Simulation summary

YSn2TaO6 (Fm-3m) | r²SCAN | maximum eigenvalue of the hole effective-mass tensor: 0.49 m_e | VB1–VB2 splitting at the VBM: 0.40 eV | minimum energy separation to the next conduction band for states near the CBM: 1.61 eV | smallest separation ΔE$_{min}$ to the next band for near-edge hole states: 0.30 eV
AuBa$_{3}$ (R$\bar{3}$m, #166) | GGA-PBEsol | logarithmically averaged phonon energy ħω_log: 5.1 meV | product λ⟨ω²⟩ of EPC constant and mean square phonon frequency: 11 meV²
MgTeSe (P213) | r²SCAN+rVV10 | Fröhlich polaron mass for holes: 0.769 m_e | hole Fröhlich coupling constant α: 0.73 | E$_{b}$ of the large hole polaron: 24.6 meV | mode-averaged longitudinal polar-optical phonon energy: 33 meV | static dielectric constant ε$_{0}$ in the Fröhlich polaron model: 11.6
Cs2Br3Cl3 (R3m) | an optimally tuned hybrid (PBE-based, with a spin-orbit correction) | theoretical E$_{g}$^dir − E$_{g}$ (optimally tuned hybrid): 0.19 eV
BaCuCl (P4/nmm) | r²SCAN | high-frequency dielectric constant: 6.45 | lowest Γ-point optical vibrational wavenumber: -6 1/cm | wavenumber of the highest vibrational mode at the Brillouin zone center with TO–LO splitting: 217 1/cm
Li2HgGeTe4 (I-4) | r²SCAN with spin-orbit coupling | energy separation between the valence-band maximum and the split-off band in r2SCAN: 0.811 eV | r²SCAN spin-splitting energy ΔE at the VBM: 2 meV | r2SCAN Rashba coefficient α$_{R}$ at the valence band maximum: 0.11 eV Å | r²SCAN VB-edge uniaxial spin fraction: 50 % | overall uniaxial spin fraction at the valence band maximum in r²SCAN: 50 %
BaAg$_{2}$SiSe$_{4}$ (I222, #23) | r²SCAN | density: 5.46 g/cm3 | signed distance to the hull of all other phases (positive above): -32 meV/atom | crystal binding energy relative to isolated atoms: 3.75 eV atom⁻¹ [measured: BaAg2SiSe4 (tetragonal, I-42m): density 5.631 g/cm³ (calculated from X-ray cell)]
Tl$_{5}$TmNa$_{2}$ (P4/mmm, #123) | PBEsol, quasi-harmonic to first order | α$_{L}$ (directional mean, 300 K, PBEsol): 32.2 ×10⁻⁶ K⁻¹ | average Grüneisen parameter at 300 K (PBEsol): 1.73
BiCsO$_{2}$ (Pma2, #28) | r²SCAN | r2SCAN high-frequency relative permittivity: 3.77
Cu$_{6}$Li$_{19}$Cl$_{17}$ (Cmmm, #65) | r²SCAN | solar absorptance of a flat surface: 70 % | second-largest principal plasma energy ħω_p as a fraction of the largest: 0.96
Sn$_{5}$Hg$_{6}$Cs$_{5}$F$_{29}$ (P2/m, #10) | an independent-particle absorption spectrum (r²SCAN, shifted to HSE06's gap) | birefringence at 589 nm: 0.451 | RI at 589 nm: 1.78 | theoretical energy of the absorption threshold above the fundamental gap: 0.09 eV
potassium uranate (Pbam, #55), temperature: 300 | Boltzmann equation in PET-OMat, on a structure that the potential relaxed and DFT didn't | off-diagonal share of the lattice thermal conductivity at 300 K in an MLIP-based BTE calculation: 6 % | four-phonon scattering fraction for heat-carrying phonons at 300 K (BTE, MLIP): 9 % | mean free path above which phonons carry half of the heat at 300 K (Boltzmann transport, machine-learned potential): 9.1 nm
CuKH$_{2}$ (I4/mcm, #140) | r²SCAN+rVV10 | density: 2.89 g/cm3 | crystal binding energy relative to isolated atoms: 2.50 eV atom⁻¹
niobium diselenide (P6$_{3}$/mmc, #194), wavelength: 633, thickness: 200 | r²SCAN | chroma C*: 10 | solar absorptance of a flat surface: 65 % | luminous transmittance in daylight (200 nm film): 1 % | energy width of the hyperbolic regime: 0.07 eV | reflectivity difference ΔR between polarisations at λ = 633 nm: 3 points
LiLa2Pb (Fm-3m) | anisotropic Eliashberg theory in PBEsol | superconducting transition temperature from anisotropic Eliashberg theory: 0.2 K
Co$_{3}$YGe$_{2}$ (P6/mmm, #191) | r²SCAN | density: 7.95 g/cm3 | signed distance to the hull of all other phases (positive above): 105 meV/atom | crystal binding energy relative to isolated atoms: 4.69 eV atom⁻¹ | total DOS at the Fermi energy: 0.38 per eV per atom
Pt$_{3}$MgH (Pm$\bar{3}$m, #221) | GGA-PBE | net spin moment: 0.00 μB/atom
L-SbOF (Pnma) | HSE | theoretical min. direct gap: 4.48 eV
actinium oxyiodide (P4/nmm, #129) | r²SCAN+D4 | ε$_{s}$: 11.1
CuBS2 (I-42d) | HSE | theoretical min. direct gap: 2.76 eV [measured: optical gap 3.61 eV (at an unstated temperature, by diffuse reflectance, on a powder)]
SrCaI2Br2 (C2/m) | r²SCAN+rVV10 | volume: 39.2 Å3/atom
β-indium monoselenide | r²SCAN's bands with HSE06's correction to the gap (with spin-orbit coupling) | theoretical E$_{gap}$ with SO coupling: 1.18 eV [measured: band gap 1.27 eV (300 K, optical absorption)]
Tl$_{2}$P$_{2}$S$_{6}$ (Immm, #71) | optB86b-vdW | E$_{f}$: -0.35 eV atom⁻¹
ZnPdLu$_{2}$ (Fm$\bar{3}$m, #225) | r²SCAN, from the optical spectrum | intraband plasma energy ħω_p: 5.42 eV
Sc$_{5}$RbTe$_{8}$ (C2/m, #12) | r²SCAN+rVV10 | r2SCAN BTE phonon thermal conductivity κ$_{ph}$ in the direction of poorest heat conduction at 300 K: 0.68 W/(m K) | off-diagonal share of the phonon thermal conductivity at 300 K (r2SCAN including dispersion interactions): 13 % | mean relative phonon linewidth at 300 K (dispersion-corrected r2SCAN): 2.8 % | max-to-min anisotropy ratio of the phonon thermal conductivity at 300 K from r²SCAN BTE calculations: 2.44 | phonon mean-free-path at a normalised accumulated thermal conductivity of 0.5 at 300 K (Peierls–Boltzmann equation, r²SCAN): 9.0 nm | Tr(κ$_{L}$)/3 of the isotopically pure material at 300 K (BTE, r2SCAN functional): 1.07 W/(m K)
gallium(III) telluride (Cc, #9) | r²SCAN | theoretical energy band gap: 0.98 eV [measured: Ga2Te3 (F-43m): band gap 1.3 eV]
Na$_{7}$S$_{2}$Cl$_{3}$ (P3m1, #156) | r²SCAN+rVV10 | E$_{f}$: -1.64 eV atom⁻¹
Rb$_{3}$OCl (R$\bar{3}$c, #167) | r²SCAN | density: 3.26 g/cm3 | signed distance to the hull of all other phases (positive above): 33 meV/atom | crystal binding energy relative to isolated atoms: 2.78 eV atom⁻¹
Ga3Si5P2 (Pmma) | GGA-PBEsol | E$_{f}$: -0.12 eV atom⁻¹
Hg4B4O8·H2O (C2) | G0W0 from r²SCAN | theoretical difference between the direct and fundamental G0W0 band gaps without excitonic effects: 0.03 eV
YAuSi (P-6m2) | r²SCAN | net spin moment: 0.00 μB/atom
NiCr2Se2S2 (C2/m) | r²SCAN | density: 5.19 g/cm3 | signed distance to the hull of all other phases (positive above): -3 meV/atom | crystal binding energy relative to isolated atoms: 4.02 eV atom⁻¹